compound & symmetry & system & functional & calculated band gap [eV] & experiment \\
\hline
ordered Ge$_{0.5}$Sn$_{0.5}$Te$_{2}$ & Cmc2$_{1}$, orthorhombic & - & r²SCAN+rVV10 & 0.0 & - \\
C$_{8}$H$_{7}$BrO$_{2}$Ru & P$\bar{1}$, triclinic & - & HSEsol & 3.7 & - \\
1T-HfTe$_{2}$ & P$\bar{3}$m1, trigonal & applied [11$\bar{2}$0]–[0001] shear of +1.2% & rev-vdW-DF2 & 0.0 & - \\
Li$_{5}$PSe & P4/mmm, tetragonal & - & OFR2 & 1.5 & - \\
BaSrLaBiO$_{6}$ & Cm, monoclinic & cell parameters taken from BaSrLaTaO$_{6}$ & evGW0@r²SCAN & 4.3 & - \\
Ca$_{3}$Sn$_{2}$GeF$_{18}$ & R32, rhombohedral & - & DFT (r2SCAN) & 6.5 & - \\
FeRhNi4 & Amm2 & +1% biaxial strain in the (001) plane & BEEF-vdW & 0.0 & - \\
Nb$_{2}$Se & P4/nmm, tetragonal & +2% biaxial (001) strain at constant perpendicular cell length & HSE06+D3(BJ) & 0.0 & - \\
Nb$_{2}$TaSiGe$_{5}$ & C2, monoclinic & (001) in-plane biaxial strain of +1.2% & hybrid DFT (HSE06) & 0.0 & - \\
BaCd$_{2}$P$_{2}$ & P$\bar{3}$m1, trigonal & (11$\bar{2}$0) in-plane biaxial strain of +1.5% & HSE06@PBE & 1.2 & unstrained BaCd2P2 (P-3m1): band gap = 1.51 eV (extrapolated with Varshni's formula, for 0 K, by photoluminescence) \\
ordered Sr$_{2}$Mg$_{0.5}$Zn$_{0.5}$Sb$_{2}$ & Cm, monoclinic & - & hybrid DFT (HSE06) & 1.2 & - \\
CsBiS$_{2}$ & R3m, rhombohedral & cell parameters taken from CsBiSe$_{2}$ & evGW0@PBEsol & 1.8 & unstrained CsBiS2 (γ): band gap = 1.1 eV \\
CoFe$_{5}$ & Amm2, orthorhombic & uniaxially strained by +2.4% along [100], zero transverse strain & hybrid DFT (HSE06) & 0.0 & - \\
LuF$_{3}$ & Pm$\bar{3}$m, cubic & uniaxially strained by +2.4% along [001], zero transverse strain & HSE06@PBE & 9.1 & - \\
C$_{4}$H$_{16}$Cl$_{6}$N$_{2}$Pt & Immm, orthorhombic & -0.8% [100] uniaxial strain & HSE06+D3(BJ) & 3.6 & - \\
CaSnCl4 & C2/m & +3.6% biaxial strain in the (100) plane & RS-DDH & 4.6 & - \\
ordered Li$_{2}$Si$_{0.5}$Ge$_{0.5}$S$_{3}$ & Cm, monoclinic & - & hybrid DFT (HSE06) & 2.4 & - \\
SrRuTeO6 & P312 & -1.5% biaxial strain in the (0001) plane & HISS & 3.0 & - \\
ZrSiTe & - & isolated sheet, uniaxial strain ε$_{xx}$ = +1%, x ∥ shortest lattice vector & DFT (r2SCAN) & 0.0 & - \\
Ir7Ni2 & P-31m & on the lattice of Co7Ni2 & DFT (r2SCAN) & 0.0 & - \\
In2O3 & Cmc21 & -3% biaxial strain in the (001) plane & evGW0@r²SCAN & 3.0 & unstrained In2O3 (Ia-3): band gap = 2.6 eV (298 K, indirect) \\
LiCrS$_{2}$ & C2/m, monoclinic & at p = 6 GPa & mBJ & 1.5 & - \\
MgHgS2 & Cm & +2% biaxial strain in the (001) plane & DFT (r2SCAN) & 1.5 & - \\
CuGaO2 & Pna21 & - & CAM-B3LYP & 4.4 & band gap = 1.47 eV (powder, diffuse reflectance absorption edge) \\